Formula	Space group	Method	Remark	Highest zone-center phonon frequency [cm⁻¹]	observed
MgO4Ru	P2/c	PBEsol+U	without LO-TO splitting	797	-
F8GaIn2	C2/m	r2SCAN	has imaginary modes; without LO-TO splitting	564	-
In2N2Sr	P63/mmc	r2SCAN	without LO-TO splitting	499	-
CaGeS2	Pmc21	r2SCAN	without LO-TO splitting	369	-
La2ZnTiO6 (lanthanum zinc titanate)	P21/c	r2SCAN	without LO-TO splitting	700	-
Bi3In3S8	R-3m	r2SCAN+rVV10	has imaginary modes; without LO-TO splitting	284	-
AlCu2SSe2	Cc	r2SCAN	without LO-TO splitting	403	-
Heusler HfPd2Sn	Fm-3m	r2SCAN	has imaginary modes; without LO-TO splitting	144	-
Rb2SiF6	Fm-3m	r2SCAN	without LO-TO splitting	726	highest zone-centre phonon 732 cm⁻¹ (powder, infrared absorption in Nujol mull)
MgZn2-type Au2K	-	r2SCAN	without LO-TO splitting	158	-
Pb3O4 (red lead)	Pbam	r2SCAN	without LO-TO splitting	516	Pb3O4 (minium, P42/mbc): highest zone-centre phonon 548 cm⁻¹ (powder, 295 K, micro-Raman)
LiCrSi2O6	C2/c	r2SCAN+U	without LO-TO splitting	1110	-
Sc2(CO3)3 (scandium carbonate)	I213	r2SCAN	has imaginary modes; without LO-TO splitting	1631	-
hexagonal lithium phosphide	P63/mmc	r2SCAN	without LO-TO splitting	493	-
AgBi2NbO6	P21/c	r2SCAN	has imaginary modes; without LO-TO splitting	783	-
NiCrV4O12	P1	r2SCAN+U	without LO-TO splitting	961	-
Cl6H4NW	C2/c	r2SCAN+U+rVV10	has imaginary modes; without LO-TO splitting	3449	-
Au2BaS3SeSn	P1	r2SCAN+rVV10	without LO-TO splitting	337	-
pyrite-type platinum diphosphide	Pa-3	r2SCAN	without LO-TO splitting	508	-
apatite-type IO12P3Pb5	-	r2SCAN	has imaginary modes; without LO-TO splitting	1095	-
SSn3Te2	Immm	r2SCAN+rVV10	has imaginary modes; without LO-TO splitting	156	-
CdI4Li2	I-4	r2SCAN+rVV10	without LO-TO splitting	312	-
EuLa2S4	I-42d	r2SCAN	without LO-TO splitting	283	-
CuGaSSe	Cc	r2SCAN	without LO-TO splitting	340	-